DFT results

Within PBE+D3(BJ), As$_{4}$GaSb$_{3}$ (R3m, rhombohedral) (remark: doubtful: it includes the strain energy of another functional's geometry) is found to have a ΔE$_{f}$ of 0.2 eV/atom. Within DFT (PBE), LiNbS$_{2}$ (P$\bar{3}$m1, trigonal) (remark: doubtful: it includes the strain energy of another functional's geometry) is found to have a total energy with respect to the P63/mmc-ordered phase of 291.1 meV per atom. Within DFT (PBE), caesium lead chloride (CsPbCl$_{3}$) (Pm$\bar{3}$m, cubic) (on the lattice of CsPbBr3) (remark: without LO-TO splitting) is found to have a highest phonon wavenumber at q = 0 (without LO–TO splitting) of 69 1/cm. A sheet of VHfS2Se2 (+1% uniaxial strain along a shortest lattice vector) was studied in DFT (PBEsol), where its net spin moment equals 0.2 μB/atom. Within HSE06 hybrid DFT, GaInN$_{2}$ (P3m1, trigonal) (on the lattice of InAlN2) is found to have a computed band-gap energy of 1.5 eV. In experiments on In0.5Ga0.5N (alloy, wurtzite, P63mc), the band gap is 1.75 eV (film, 295 K, optical absorption). AgNaO (F$\bar{4}$3m, cubic) was studied in DFT (PBE), where its lattice constant a equals 5.698 Å, its mass density equals 5.273 g cm⁻³ and its mean nearest-neighbour distance equals 2.467 Å. Within DFT (PBEsol), Sb2SeTe2 (C2/m) is found to have a minimum distance from Te to its nearest neighbors of 2.978 Å and a maximum distance from Te to its first-shell neighbors of 3.175 Å. Within DFT (PBEsol), praseodymium cuprate (Pr$_{2}$CuO$_{4}$) (I4/mmm, tetragonal) (+2.4% shear strain between [100] and [001]) is found to have a D(E) averaged from about 0.2 eV below to about 0.2 eV above E$_{F}$ of 1.934 states/eV per atom, a spin polarisation in the vicinity of the Fermi level of 96.32 %, a maximum local spin moment of 1.687 μB, an E$_{strain}$ of 0.925 meV per atom and a stress in shear of 0.949 GPa. In experiments on unstrained Pr2CuO4 (I4/mmm), the ordered moment is 0.4 μB (for Cu, neutron diffraction). InAl5N3As3 (P3m1) was studied in DFT (PBE), where its D(E) averaged from about 0.4 eV below to about 0.4 eV above E$_{F}$ equals 0.194 states/eV per atom. CaO$_{2}$Sn (P4mm, tetragonal) was studied in r2SCAN+rVV10, where its electron band mass equals 0.32 m_0. Within DFT-LDA, Se$_{4}$TaTi (P$\bar{3}$m1, trigonal) is found to have a computed band-gap energy of 0.0 eV. Within PET-MAD-S 1.6+D3(BJ) (machine-learned potential), HfS$_{4}$Ti (P2/m, monoclinic) is found to have a volume of 21 Å3/atom. Within DFT (PBEsol), Cr$_{3}$HfN$_{4}$ (Pm$\bar{3}$m, cubic) (remark: not the ground state) is found to have a mass density of 8.500 g cm⁻³, a mean nearest-neighbour distance of 2.121 Å, a lattice constant a of 4.241 Å and a ⟨d⟩ from the Cr site to its 6 NNs of 2.121 Å. 3C-carborundum (at 4 GPa) was studied in PBEsol+D3(BJ), where its computed band-gap energy equals 1.2 eV. Measurements on SiC (3C, F-43m) at ambient pressure find a band gap of 2.4 eV (300 K). MoHfSe2Te2 (No. 156) was studied in rVV10, where its D(E) averaged from about 0.2 eV below to about 0.2 eV above E$_{F}$ equals 0.381 states/eV per atom. F$_{6}$HfZn (Fm$\bar{3}$m, cubic) (-2.4% biaxial strain in the (110) plane) was studied in DFT (PBE), where its computed band-gap energy equals 6.1 eV. BaCOSn (P3m1, trigonal) (on the lattice of PbSnCO) was studied in HSE06 hybrid DFT, where its computed band-gap energy equals 1.5 eV. Within DFT (PBEsol), BVO4 (I-4) (+0.8% uniaxial strain along [110]) is found to have a volume of 15 Å3/atom. W6C5 (C2/m) was studied in rSCAN, where its D(E) averaged from about 0.4 eV below to about 0.4 eV above E$_{F}$ equals 0.321 states/eV per atom. Within SCAN, MgO$_{3}$Zn$_{2}$ (I$\bar{4}$m2, tetragonal) (-0.5% biaxial strain in the (100) plane) is found to have a computed E$_{g}$^dir of 1.891 eV. In experiments on MgO3Zn2 (alloy, P63mc), the band gap is 3.99 eV (film, optical transmission). LaNb$_{2}$O$_{8}$Y (C2, monoclinic) (+4.5% shear strain between [100] and [010]) was studied in DFT (PBEsol), where its mean nearest-neighbour distance equals 1.960 Å, its minimum distance from O to its nearest neighbors equals 1.846 Å and its maximum distance from O to its first-shell neighbors equals 1.932 Å. Within optB88-vdW, CrNbS$_{4}$ (P$\bar{6}$m2, hexagonal) (+2.4% biaxial strain in the (0001) plane) (remark: doubtful) is found to have a D(E) averaged from about 0.2 eV below to about 0.2 eV above E$_{F}$ of 0.647 states/eV per atom. Within SevenNet-0 (machine-learned potential), HgIn$_{4}$O$_{8}$Zn (F$\bar{4}$3m, cubic) is found to have a B$_{0}$ of 126 GPa. AlGeNbO8Si (I-4m2, No. 119) was studied in r2SCAN meta-GGA, where its mass density equals 4.758 g cm⁻³, its mean nearest-neighbour distance equals 1.729 Å, its lattice constant a equals 6.321 Å, its unit-cell parameter c equals 6.090 Å and its ⟨d⟩ from the Al site to its 8 NNs equals 2.109 Å. stannite copper iron tin sulphide was studied in DFT (PBE), where its volume equals 20 Å3/atom. In experiments on Cu2FeSnS4 (I-42m), the volume is 19.91 Å³/atom (diffraction). SiTa (P6$_{3}$/mmc, hexagonal) (at 3 GPa) was studied in MACE-MPA-0 (machine-learned potential), where its wavenumber of the lowest-lying optical phonon at the Brillouin zone centre (negative if imaginary) equals 11.07 1/cm. FeNi (C2/m, monoclinic) (+1.5% uniaxial strain along [010]) was studied in DFT (PBE), where its net spin moment equals 1.6 μB/atom. Experimentally, unstrained Fe0.5Ni0.5 (alloy, Fm-3m) has a saturation moment per atom of 1.69 μB (experimental value quoted from Swartzendruber et al.). CoPt2NiSi4 (Pm) (+1% biaxial strain in the (001) plane) was studied in MACE-MPA-0 (machine-learned potential), where its volume equals 14 Å3/atom. Within DFT (PBE), BiGeMgP (R3m, rhombohedral) (at 2 GPa) is found to have a ΔV/V$_{0}$ of -4.744 %. Within MACE-MPA-0 (machine-learned potential), AgW$_{3}$ (R$\bar{3}$m, rhombohedral) is found to have an elastic stiffness constant C$_{44}$ of 51.53 GPa, a ν (Hill average) of 0.374, a polycrystalline longitudinal sound velocity of 4.504 km/s, a S-wave velocity of the polycrystalline material of 2.021 km/s and a Debye temperature derived from elastic moduli of 269.6 K. Within GW (G0W0 from PBE), In4Se3S (P3m1) is found to have a computed E$_{g}$^dir of 0.917 eV. Within DFT (PBE), BST 50/50 (BaSrTi$_{2}$O$_{6}$) (P4mm, tetragonal) is found to have a volume of 13 Å3/atom.